{"compound": "α-titanium", "method": "DFT-PBEsol", "mean atomic volume [A^3/atom]": 16.6, "lab value": "volume 17.66 Å³/atom (diffraction)"}
{"compound": "TiTa3", "space_group": "Cmmm", "method": "DFT-r2SCAN", "mean atomic volume [A^3/atom]": 17.8}
{"compound": "Na2HgO2", "space_group": "I4/mmm", "method": "DFT-PBE", "mean atomic volume [A^3/atom]": 16.2, "lab value": "volume 15.49 Å³/atom (diffraction)"}
{"compound": "Au1 Li3", "space_group": "No. 225", "method": "PET-OMAD-S (machine-learned potential)", "mean atomic volume [A^3/atom]": 15.0, "lab value": "volume 15.64 Å³/atom (diffraction)"}
{"compound": "BaSi", "space_group": "Cmcm", "method": "DFT-PBE", "mean atomic volume [A^3/atom]": 31.5, "lab value": "volume 30.97 Å³/atom (diffraction)"}
{"compound": "bcc lithium", "method": "optB88-vdW", "mean atomic volume [A^3/atom]": 19.8, "lab value": "volume 21.61 Å³/atom (293 K, diffraction)"}
{"compound": "cubic double perovskite barium magnesium tungstate", "method": "DFT-r2SCAN", "mean atomic volume [A^3/atom]": 13.4, "lab value": "volume 13.35 Å³/atom (diffraction)"}
{"compound": "rock-salt LaTe", "space_group": "Fm-3m", "method": "DFT (LDA)", "mean atomic volume [A^3/atom]": 32.0, "lab value": "volume 33.32 Å³/atom (diffraction)"}
{"compound": "fcc calcium", "system": "at 3 GPa", "method": "PET-OMAD-S (machine-learned potential)", "mean atomic volume [A^3/atom]": 35.2, "lab value": "Ca (Fm-3m) at ambient pressure: volume 43.93 Å³/atom (298 K, diffraction)"}
{"compound": "B6 Nb1 Ta2", "space_group": "No. 166", "method": "DFT-PBEsol", "mean atomic volume [A^3/atom]": 9.1}
{"compound": "wurtzite boron arsenide", "space_group": "No. 186", "method": "CHGNet 0.3.0 (machine-learned potential)", "mean atomic volume [A^3/atom]": 14.1, "lab value": "BAs (F-43m): volume 13.63 Å³/atom (diffraction)"}
{"compound": "C1 N1 Nb1 Ti1", "space_group": "No. 123", "method": "AM05", "mean atomic volume [A^3/atom]": 10.2}